| Crystal | Symmetry | System | Method | Average volume per atom [Å³/atom] | measured |
|---|---|---|---|---|---|
| niobium disilicide (NbSi₂) | Cmcm, No. 63 | - | SG4 | 14.7 | NbSi2 (P6222): volume = 14.60 Å³/atom (diffraction) |
| ordered BaSe₀.₅Te₀.₅ | P4/mmm, No. 123 | - | DFT-r2SCAN | 40.5 | - |
| CsBrF2 | P63/mmc | - | PET-MAD-S 1.6 (machine-learned potential) | 30.9 | - |
| Pd-In compound Pd₂In₃ | P3̄m1, No. 164 | uniaxial strain ε = +2% along [112̄0] | DFT-HSE06 | 20.2 | - |
| Ca₃CuAl₃Si₂ (calcium copper aluminum silicide) | P6̄2m, No. 189 | - | OFR2 | 19.6 | - |
| NaBrF₂ | P6₃/mmc, No. 194 | uniaxial strain ε = -1.5% along [0001] | rSCAN | 17.7 | - |
| SrYAgSe₃ (strontium yttrium silver selenide) | Cmcm, No. 63 | - | DFT-HSE06 | 25.8 | - |
| β-Ni₄Mo | - | - | SevenNet-l3i5 (machine-learned potential) | 11.7 | volume = 11.66 Å³/atom (diffraction) |
| Sr-Al-Au compound Sr₂AlAu | Amm2, No. 38 | - | DFT-r2SCAN | 31.8 | - |
| ScRuCo₂C (scandium ruthenium cobalt carbide) | P4/mmm, No. 123 | - | DFT-PBEsol | 11.5 | - |
| vanadyl arsenate (VAsO₅) | P4/nmm, No. 129 | - | PET-OMat-S+D3(BJ) (machine-learned potential) | 12.8 | VAsO5 (P21/c): volume = 11.92 Å³/atom (298 K, diffraction) |
| Ba-Mg-Au compound Ba₂MgAu | P4/mmm, No. 123 | - | DFT-PBEsol | 34.4 | - |
| ordered Cd₀.₂₅Zn₀.₇₅Se₀.₅Te₀.₅ | Pm, No. 6 | biaxially strained by -1.2% in the (010) plane | Stillinger-Weber (force field) | 26.4 | - |
| ZrIrGe (zirconium iridium germanide) | P6̄m2, No. 187 | - | MACE-MPA-0 (machine-learned potential) | 17.0 | - |
| Ca-La-Li compound CaLa₂Li₃ | P4/mmm, No. 123 | - | BEEF-vdW | 29.8 | - |
| Ni-Zn-Al compound Ni₄Zn₃Al | I4/mmm, No. 139 | - | DFT-r2SCAN | 11.6 | - |